First-principles data

ZnFeCoO4 (P4_122, no. 91) / PBE+U / unit-cell edge length a 5.903 Å / lattice parameter c 8.336 Å
AlGaMgS4, sheet / PBE / unit-cell edge length a 3.759 Å / mean NN distance 2.352 Å / thickness between the outermost atoms 9.314 Å
In6Se7 (P21/m), at 1.5 GPa / PBEsol / unit-cell edge length a 9.317 Å / lattice parameter b 4.034 Å / lattice parameter c 17.24 Å / D_calc 6.478 g cm⁻³ / mean NN distance 2.710 Å / d_min(Se–first shell) 2.649 Å [experimental value: In6Se7 (P21/m): a = 9.433 Å (on the paper's own axes)]
Sc4InAlN6 (C2/m, no. 12) / PBE / unit-cell edge length a 16.31 Å / lattice parameter b 3.185 Å / lattice parameter c 5.521 Å / D_calc 4.984 g cm⁻³ / mean NN distance 2.194 Å / angle between the a and c axes of the conventional cell 109.5 deg
ordered W0.5Mo0.5S2 (P-6m2, no. 187), +3% biaxial strain parallel to (0001) / PBE+D3(BJ) / unit-cell edge length a 3.245 Å / lattice parameter c 11.99 Å / D_calc 6.197 g cm⁻³ / mean NN distance 2.424 Å / d_min(W–first shell) 2.427 Å / longest W–neighbour distance in the first coordination sphere 2.427 Å
Cd2SnZnO4 (Amm2), at 6 GPa / PBE+D3(BJ) / unit-cell edge length a 4.338 Å / lattice parameter b 6.920 Å / lattice parameter c 6.962 Å / D_calc 7.515 g cm⁻³ / mean NN distance 2.144 Å
Si6Ge3CSn2 (P1, no. 1) / PBEsol / unit-cell edge length a 6.696 Å / lattice parameter b 6.699 Å / lattice parameter c 6.721 Å / D_calc 4.289 g cm⁻³ / mean NN distance 2.221 Å / d_min(C–first shell) 1.944 Å
Ca2SrP2O8 (R-3m, no. 166), uniaxial strain ε = +2.4% along [0001] / r2SCAN / unit-cell edge length a 5.251 Å / lattice parameter c 19.51 Å / D_calc 3.825 g cm⁻³ / mean NN distance 1.750 Å / d_min(O–first shell) 1.538 Å / longest O–neighbour distance in the first coordination sphere 1.542 Å
TaCrN2 (P4/mmm, no. 123), +4.5% biaxial strain parallel to (001) / PBEsol / unit-cell edge length a 3.164 Å / lattice parameter c 4.162 Å / D_calc 10.40 g cm⁻³ / mean NN distance 2.081 Å / d_min(N–first shell) 2.081 Å / longest N–neighbour distance in the first coordination sphere 2.237 Å
Ga3P2As (Imm2, no. 44), uniaxial strain ε = +2.4% along [001] / PBE / unit-cell edge length a 3.921 Å / lattice parameter b 11.76 Å / lattice parameter c 5.716 Å / D_calc 4.359 g cm⁻³ / mean NN distance 2.407 Å / d_min(P–first shell) 2.395 Å
KMn2F6 (Imma, no. 74) / PBE+U / unit-cell edge length a 7.472 Å / lattice parameter b 7.858 Å / lattice parameter c 10.32 Å
Hf3NbO8 (P-4m2), +1.6% biaxial strain in the (110) plane / r2SCAN / unit-cell edge length a 3.573 Å / lattice parameter c 10.44 Å / D_calc 9.427 g cm⁻³ / mean NN distance 2.045 Å / d_min(Nb–first shell) 2.033 Å / longest Nb–neighbour distance in the first coordination sphere 2.033 Å